DFT results

formula	symmetry	system	functional	calculated smallest valence-to-conduction band gap at the same k-point [eV]	measured
CrVO4-type GaPO₄	#63	on the lattice of AlPO4	hybrid DFT (HSE06)	6.072	unstrained GaPO4 (P3121): band gap = 7.1 eV
SrCaMgP2	Cmc21	-	optB88-vdW	1.452	-